Computed values

crystal	symmetry	system	functional	remark	result	experimental value
TiSi	Cmmm	ε_biax = +1.6% in the (010) plane	PBEsol	-	distance from Si to its farthest first-shell neighbor 2.777 Å; out-of-plane strain ε⊥ for the (010) orientation -2.391 %	-
Co2Hf	Fd-3m	-	LDA	-	mean density of states in a window of roughly ±0.2 eV centred on EF 1.333 states/eV per atom; spin polarization P close to the Fermi level 0.85 %; largest local spin magnetic moment μ_spin 0.056 μB	-
TaVO4	Cmmm	under 10 GPa pressure	PBEsol	-	distance from Ta to its farthest first-shell neighbor 1.985 Å; relative volume change -3.957 %	-
hcp Rh	P6_3/mmc	under 3 GPa pressure	MEAM (force field)	-	volume 13.6 Å3/atom	Rh (Fm-3m) at ambient pressure: volume 13.75 Å³/atom (diffraction)
Ni2Pt2SiGe3	Pm	-	RPBE	doubtful: it includes the strain energy of another functional's geometry	heat of formation -0.38 eV per atom	-
Mo2V2S7Te	P3m1	-	LDA	-	mean density of states in a window of roughly ±0.4 eV centred on EF 0.447 states/eV per atom; largest local spin magnetic moment μ_spin 0.000 μB	-
cinnabar HgTe	-	-	PBEsol	-	lattice parameter a 4.506 Å; length of lattice vector c 10.16 Å; calculated density 9.149 g/cc; average nearest-neighbour interatomic distance 2.744 Å	HgTe (cubic, F-43m): density 8120 kg/m³
Ag2Mg	P6_3/mmc	-	LAK	-	mean density of states in a window of roughly ±0.4 eV centred on EF 0.367 states/eV per atom	-
VWO4	Cmmm	ε_biax = +0.5% in the (010) plane	PBE	-	volume 10.9 Å3/atom	-
Ti2SrBaO6	P4/mmm	-	RPBE+U	-	average electron effective mass 0.63 m0	-
PdCoFe	Pmm2	-	SevenNet-l3i5 (machine-learned potential)	doubtful: it relaxed to a cell whose proportions differ from the given one's by over 8%	lowest optical-branch frequency at the BZ center (negative for an imaginary mode) 31.62 cm-1	-
Pt2Mn3Re3	Amm2	-	LDA	-	theoretical band gap 0.00 eV	-
W2MoSi6	C222	-3% biaxial strain in the (010) plane, other dimensions held	HSE03	doubtful: the gap is so narrow that the bands may be crossed or inverted	theoretical direct gap Eg,dir 0.708 eV	-
Ba3Ti2SnO9	Pmm2	-	PBEsol	-	distance from Sn to its farthest first-shell neighbor 2.097 Å	-
SnGe2Se3	P-3m1	ε_biax = +3% in the (0001) plane	r²SCAN	-	volume 24.6 Å3/atom	-
NiOCl	-	2D sheet	PBE	doubtful	work function φ 6.12 eV	-